DFT results

r²SCANh run on PdNa₂H₄ (P4/mmm) finished: calculated band gap = 1.28 eV
r²SCAN, for one domain at 0 K run on PbNaRbF₆ (P312) finished: size of the longitudinal piezoelectric coefficient d along c = 0.0 pC/N
hybrid DFT (HSE06) run on AlLiH₄ (Pnc2) finished: calculated least direct gap = 5.35 eV
DFT (r2SCAN) run on ScCuAl (Amm2) finished: density = 4.63 g/cm³, energy above competing phases = 47 meV/atom, cohesive energy = 4.28 eV/atom, states at Fermi level = 0.70 per eV per atom
DFT-PBE run on Pd₁₁Fe₄Ce (C2/m) finished: density = 10.35 g/cm³, energy above competing phases = 33 meV/atom, cohesive energy = 4.29 eV/atom, states at Fermi level = 0.65 per eV per atom
DFT (r2SCAN) run on K35F39 (P2/m) finished: density = 2.37 g/cm³, energy above competing phases = 23 meV/atom, cohesive energy = 3.63 eV/atom
DFT (r2SCAN) run on CsBaLaWO6 (R3) finished: volume = 16.3 Å³/atom
DFT (r2SCAN) run on RbBrCl₂ (Cccm) finished: density = 2.66 g/cm³, energy above competing phases = 68 meV/atom, cohesive energy = 2.32 eV/atom
DFT (r2SCAN) run on NaCuF3 (Pnma) finished: largest atomic moment = 0.74 μB, magnetisation = 0.00 T, lead of parallel spins over the best other order = -27 meV per magnetic atom
DFT (r2SCAN) run on Ti5As6 (Cmc21) finished: density = 5.62 g/cm³, energy above competing phases = 32 meV/atom, cohesive energy = 4.63 eV/atom, states at Fermi level = 0.58 per eV per atom
DFT (r2SCAN) run on Li8IrO6 (R-3) finished: net magnetic moment = 0.00 μB/atom
r²SCAN+U run on TiFeLaBaO₆ (F-43m) finished: density = 6.34 g/cm³, energy above competing phases = 51 meV/atom
r²SCAN+D4 run on H₂SiO (Cmcm) finished: volume = 11.9 Å³/atom
DFT (r2SCAN) run on Ni₃Sr₂Ba₂O₉ (C2) finished: density = 5.99 g/cm³, energy above competing phases = 45 meV/atom, cohesive energy = 5.03 eV/atom
r²SCAN+U run on RhNiNa₂O₆ (C2/c) finished: density = 4.26 g/cm³
r²SCAN+U run on BiMnO₅P (P2₁/c) finished: volume = 13.5 Å³/atom; vs lab value: volume 13.35 Å³/atom (diffraction)